First-principles data

Compound, Symmetry, System, Functional, Remark, Ionization potential [eV], expt.
Au2WS4, P-42m, "sheet, 2 layers", HSE06@PBE, -, 5.48, -
GeSb2SeTe3, -, "neutral Se-site vacancy (V_Se) in a sheet, periodic cell with 28 atoms", PBEsol, doubtful, 4.25, -
GeS, R3m, "(11-20) surface, 3.8 Å film", HSEsol, -, 5.43, "GeS (orthorhombic layered, Pnma): ionisation energy = 5.74 eV (XPS)"
monoclinic AlB3N2P2(010) surface, Cm, t_film = 6.1 Å, PBEsol, -, 4.81, -
half-Heusler HfNiSi(110) surface, -, t_film = 4.0 Å, PW91, -, 3.59, -
brookite TiO2, Pbca, "(010) surface, 13.9 Å film", LDA, -, 8.07, TiO2 (phase not stated): ionisation energy = 7.3 eV
alpha-quartz SiO2(0001) surface, -, t_film = 12.7 Å, LDA, -, 8.64, SiO2 (amorphous): ionisation energy = 9.4 eV
monoclinic CrBr2, C2/m, "nanosheet, 4-layer-thick film", HSE06, not the ground state, 6.33, -